Calculated properties

- ordered CdS₀.₅Te₀.₅ (space group P3m1): hybrid DFT (HSE06) computed minimum direct band gap 0.931 eV
- ZrSe₂ (space group I4₁/amd): HSE03 computed minimum direct band gap 0.573 eV; vs lab value: ZrSe2 (P-3m1): smallest direct gap 1.61 eV
- Al₂GaP₂As (space group P3m1), [112̄0] axis strained uniaxially by +2%: GW (G0W0 from LDA) computed minimum direct band gap 1.876 eV
- Li₂CdZnP₂ (space group R3m): DFT-PBE computed minimum direct band gap 1.051 eV
- Sc₂AlIn₃N₆ (space group P1): GW (G0W0 from PBE) computed minimum direct band gap 2.445 eV
- Cs₂CdSeSO₆ (space group R3m), pressure: 4.5 GPa: GW (G0W0 from PBE) computed minimum direct band gap 6.030 eV
- SrCaHfZrO6 (space group F-43m): HSE06@PBE computed minimum direct band gap 5.383 eV
- WZ InP, (112̄0) plane strained biaxially by -3%, remaining dimensions unchanged: HSE06@PBE computed minimum direct band gap 1.775 eV; vs lab value: InP (P63mc): band gap 1.42 eV (nanostructure, 300 K, photoluminescence)
- SnSiO4 (space group I41md): mBJ computed minimum direct band gap 3.825 eV
- ordered AlP₀.₅Sb₀.₅ (space group R3m): HSEsol computed minimum direct band gap 1.027 eV
- CdZrO2Br2 (space group P4mm), at 4 GPa: HSE06@PBE computed minimum direct band gap 2.866 eV
- Cd2HgZnS4 (space group P3m1), -0.8% biaxial strain in the (0001) plane: DFT (r2SCAN) computed minimum direct band gap 1.046 eV